Within SOGGA, Ti6TaAlC4 (P-6m2) is found to have a V/N of 12 Å3/atom. SrCa$_3$SiGeO$_8$ (C2) was studied in vdW-DF-cx, where its calculated electronic band gap equals 3.9 eV. Within r²SCAN+rVV10, CoPt$_2$NiSi$_2$ (R3m) (under biaxial strain of +1.5% in the (0001) plane) is found to have an average DOS within approximately ±0.2 eV of the Fermi level of 0.325 states/eV per atom, an elastic strain energy of 5.017 meV atom⁻¹ and a direction-averaged in-plane stress σ$_{ip}$ (positive for tension) of 3.751 GPa. Within AM05, TiNbCN (Pmma) (remark: doubtful: it includes the strain energy of another functional's geometry) is found to have a formation enthalpy of -1.1 eV atom⁻¹. SrLaAg$_2$P$_2$ (P$\bar{3}$m1) was studied in optPBE-vdW, where its calculated electronic band gap equals 0.0 eV. Within r2SCAN, BeAg₂PbTe₃Se (No. 1) is found to have a formation enthalpy of -0.2 eV atom⁻¹. In experiments on Cu2CoSnSe4 (I-42m), the volume is 22.72 Å³/atom (diffraction). stannite-type Cu$_2$CoSnSe$_4$ was studied in PBEsol, where its V/N equals 22 Å3/atom. SrHfP$_2$O$_8$ (P$\bar{3}$) was studied in PBEsol, where its Debye temperature from elastic constants equals 408.1 K. Within r2SCAN, Sr$_8$RuPt$_3$ (Pm$\bar{3}$m) is found to have a formation enthalpy of -0.4 eV atom⁻¹. Within PBEsol, Bi$_2$CrInO$_6$ (R3) is found to have a V/N of 13 Å3/atom. Within PBEsol, YZr$_2$N$_3$ (P$\bar{3}$m1) is found to have a bulk modulus B$_0$ of 235 GPa. Within WC, PtNiGeSi (Pmm2) (at 2.5 GPa) is found to have an average DOS within approximately ±0.2 eV of the Fermi level of 0.245 states/eV per atom and a mean Fermi velocity ⟨v$_F$⟩ of 6.095 10⁵ m/s. Within rVV10, GeBiTe3 (R-3) (+4.5% uniaxial strain along [1-100]) is found to have an elastic strain energy of 7.485 meV atom⁻¹ and a σ (uniaxial, tension positive) of 1.526 GPa. Within PBEsol, Mg$_3$HgO$_4$ (C2/m) is found to have a formation enthalpy of -2.0 eV atom⁻¹. HfS (P6$_3$/mmc) was studied in PBEsol, where its product of resistivity and electron mean free path in the ab plane equals 19.32 10⁻¹⁶ Ω m² and its bulk resistivity × MFP, c direction equals 21.96 10⁻¹⁶ Ω m². Within LDA, Ti2MoB6 (P6/mmm) is found to have a formation enthalpy of -0.9 eV atom⁻¹. Al$_2$Ge$_4$O$_{11}$ (P$\bar{1}$) (in the Al$_2$Si$_4$O$_{11}$ lattice) was studied in rVV10, where its mean nearest-neighbour (NN) spacing equals 1.756 Å and its avg. NN distance at the Ge site (4 neighbors) equals 1.776 Å. Within LDA, LiO4Cl (I-42m) (remark: doubtful) is found to have a hole effective mass (harmonic mean over directions) of 4.357 m_0. Within PBEsol, In$_4$GaPAs$_4$ (R3m) (biaxially strained by +4.5% in the (0001) plane, cell otherwise fixed) is found to have an elastic strain energy of 42.65 meV atom⁻¹ and a direction-averaged in-plane stress σ$_{ip}$ (positive for tension) of 5.162 GPa. Within r2SCAN, Au2Ge2BiSb (Pm) (-0.5% uniaxial strain along [001]) is found to have a minimum optical phonon frequency ω$_{min}$ at the Γ point (imaginary modes negative) of 37.73 cm-1. Within DD-RSH-CAM, InAl$_3$P$_4$ (P$\bar{4}$3m) (in the InAl$_3$As$_4$ lattice) is found to have a calculated electronic band gap of 2.4 eV. Within r2SCAN, YErC$_4$ (Cmmm) (in the LaYC$_4$ lattice) (remark: doubtful: the cell isn't fully relaxed) is found to have a net magnetization of 0.4 μ_B/atom. Within r²SCAN+D3(BJ), Sn$_2$GeSe$_6$ (R$\bar{3}$) is found to have a conduction-band effective mass of 0.33 m_0. Ti2Nb2N3 (I4/mmm) was studied in vdW-DF-cx, where its average DOS within approximately ±0.2 eV of the Fermi level equals 0.467 states/eV per atom.